Simulation summary

ZrN (space group P63/mmc) was studied in SevenNet-l3i5 (machine-learned potential) (remark: without LO-TO splitting), where its top zone-centre optical mode equals 736 cm^-1.
CdSeO4 (space group Cmcm) was studied in HSE06, where its computed electronic band gap equals 3.6 eV.
Within PBE, AlInZn3O6 (space group R3m) (+1.5% [11-20] uniaxial strain) is found to have a V/N of 12 Å³ per atom.
Within LDA, W2Pb3O9 (space group R-3c) is found to have a mh* (harmonic average over directions) of 0.813 m_e.
Within MACE-MPA-0 (machine-learned potential), LaRbOSe (space group Pmm2) is found to have a V/N of 33 Å³ per atom.
Within GW (G₀W₀@PBE), SnHfO4 (space group Cmmm) is found to have a computed electronic band gap of 3.7 eV.
GeSi7 (space group P-4m2) was studied in r²SCAN, where its V/N equals 20 Å³ per atom.
Within PBE+U, BaCr2Al2O7 (space group Cmcm) is found to have a ΔHf of -2.6 eV per atom.
GaGeSbTe4 (space group I-4m2) was studied in SevenNet-0 (machine-learned potential), where its ΔHf equals -0.1 eV per atom.
When SiC (P63mc) at ambient pressure is measured, the volume is 10.34 Å³/atom (diffraction). 2H-SiC (space group P63mc) (at 15 GPa) was studied in optB88-vdW, where its V/N equals 10 Å³ per atom.
SnMg2SiN4 (space group I-4) was studied in PBEsol, where its lowest zone-centre optic mode frequency (negative when imaginary) equals 225.7 cm^-1.
Within WC, LiPSe2 (space group P4/mmm) is found to have a polycrystalline shear wave velocity of 3.000 km s⁻¹ and a θD from the mean sound velocity of 377.4 K.